Simulation summary

When Ga4Te2SeS in Cm is calculated with r2SCAN+D4, the hole mass (harmonic mean over directions) is 0.353 m_e.

We ran DFT-LDA on CdCl2-type NiCl2 in R-3m and found that its largest spin moment on one atom is 1.410 μB. In the lab, it shows an ordered moment of 2.11 μB (for Ni).

We ran SevenNet-0 (machine-learned potential) on the (110) surface of Al in Fm-3m (7.1 Å film) and found that its surface energy is 0.73 J/m2. In the lab, Al (Fm-3m) shows a mean surface energy of 0.98 J/m².

When a neutral missing O atom in Al2O3 (aluminum oxide) in R-3 (oxygen-rich, 40 atoms/cell) is calculated with GGA-PBEsol, the defect formation energy is 6.81 eV.

When Au substituting for Mg (site 1 of 2) in Li3Mg3Ag2 in Amm2 (16.7% Au) is calculated with GGA-PBEsol, the lattice constant a is 4.579 Å, the lattice constant b is 6.637 Å, the lattice constant c is 9.111 Å, the mean distance from the doped site to its 12 nearest neighbours is 2.899 Å and the change in volume per atom is -3.961 %.

We ran PET-OMAD-S (machine-learned potential) on the (11-20) facet of GeMg2Se3 in P-3m1 (film thickness 7.9 Å) and found that its surface energy is 0.51 J/m2.

When ordered PtSi0.25Ge0.75 in Pm is calculated with GGA-PBE (remark: doubtful: it includes the strain energy of another functional's geometry), the energy of mixing from PtSi and PtGe in the Pnma structure is 4.415 meV/atom.

When Sc-site Cd in ScLuSi2O7 in C2 (1 out of 4) is calculated with GGA-PBEsol (remark: doubtful: it includes the strain energy of another functional's geometry), the substitution energy is 8.59 eV.

We ran rVV10 on a sheet of ScGe2SbS5 in P3m1 (1 layer) (remark: doubtful) and found that its ionization energy is 6.66 eV.

We ran GGA-PBE on HfC in Immm and found that its density of states within about 0.4 eV of the Fermi level is 0.144 states/eV per atom.

We ran GGA-PBE on the (100) surface of W2MoSi6 in Fmmm (6.8 Å film) and found that its density of states within about 0.2 eV of the Fermi level is 0.687 states/eV per atom.

When ZnTi2Si in Pmmm is calculated with PET-OMat-S (machine-learned potential), the bulk modulus is 124 GPa.

We ran PBE+rVV10L on B2NSb in P3m1 and found that its density of states within about 0.4 eV of the Fermi level is 0.232 states/eV per atom.

When neutral antisite Ge on the Si sublattice (next to 5 Ge, 4 Mo and 1 W) in MoWGe2Si2 in P4mm (simulation box of 24 atoms) is calculated with r2SCAN meta-GGA, the density of states within about 0.4 eV of the Fermi level is 0.150 states/eV per atom.

When SiC (silicon carbide) in P-6m2 is calculated with non-SCC DFTB (tight binding), the volume is 11.0 Å³/atom. Measurements on SiC (27-layer polytype, R3m) find a volume of 10.34 Å³/atom (diffraction).

We ran vdW-DF on the (10-10) facet of AlSc2N3 in P-3m1 (film thickness 5.3 Å) (remark: doubtful: it includes the strain energy of another functional's geometry) and found that its surface energy is 2.71 J/m2.

When Sn-site Al in a sheet of TiMgSnTe4 (1 out of 4) is calculated with GGA-PBE, the substitution energy is 0.16 eV.

When Na6ZnSe2S2 in Cmc21 is calculated with r2SCAN meta-GGA, the hole mass (harmonic mean over directions) is 0.749 m_e and the energy of mixing from Na6ZnSe4 and Na6ZnS4 in the P63mc structure is 1.313 meV/atom.

When LiMnNbO4 in P4322 is calculated with GGA-PBE, the lattice constant a is 6.153 Å and the lattice constant c is 8.697 Å. Experiment gives it a = 6.186, c = 8.531 Å (powder, X-ray diffraction).

When In4CdZnSe8 in C2 is calculated with GGA-PBEsol, the energy of formation is -0.54 eV/atom.

When B20 nickel monosilicide in P2_13 is calculated with GGA-PBE, the density of states within about 0.2 eV of the Fermi level is 0.342 states/eV per atom.

We ran DFT-LDA on a two-dimensional (2D) nanosheet of 1T-platinum diselenide in P-3m1 (4-layer) (remark: doubtful) and found that its density of states within about 0.2 eV of the Fermi level is 0.205 states/eV per atom.

When a thin (11-20)-oriented layer of TiWC2 (approximately 8 Å thick, {110} in cubic notation, with hafnium replacing the outermost titanium) is calculated with SCAN, the density of states within about 0.2 eV of the Fermi level is 0.433 states/eV per atom.

When a thin (110)-oriented layer of HgSe (mercury selenide) (around 9 angstroms thick, outermost selenium swapped out for tellurium) is calculated with GGA-PBEsol, the ionization energy is 4.78 eV.

When the (11-20) facet of SnPbSTe in R3m (film thickness 8.8 Å) is calculated with HSE06@PBE, the electron affinity is 3.43 eV.

When the (0001) facet of dhcp lanthanum in P6_3/mmc (film thickness 21.2 Å) is calculated with revPBE, the density of states within about 0.2 eV of the Fermi level is 1.593 states/eV per atom.

When P-site C (next to 3 Al and 1 In) in AlIn4P3As2 in R3m (dopant: C, 16.7%) is calculated with HSE03 (remark: doubtful: the moment doesn't fit the electron count, so bands are partly filled on this k-mesh), the calculated gap between filled and empty levels is 0.000 eV, the net spin moment of the cell is 0.556 μB and the largest spin moment on one atom is 0.341 μB.

When CSi3 in P3m1 is calculated with GGA-PBE, the volume is 14.9 Å³/atom.

We ran r2SCAN meta-GGA on Co-site Mg in NiCo2S4 (nickel cobalt sulfide) in I4_1/amd (1 out of 8) and found that its density of states within about 0.4 eV of the Fermi level is 0.606 states/eV per atom.

We ran rVV10 on neutral antisite Ge on the In sublattice (site 2 of 3) in GeIn3SbSe7 in P3m1 (36-atom cell, μi = μi(pure element)) and found that its defect formation energy is 0.95 eV.

We ran SevenNet-0 (machine-learned potential) on Ta2LiNaO6 in R3 and found that its bulk modulus is 70 GPa.

When AlIn2BP4 in Cm is calculated with GGA-PBE (remark: doubtful: it includes the strain energy of another functional's geometry), the energy of formation is -0.11 eV/atom.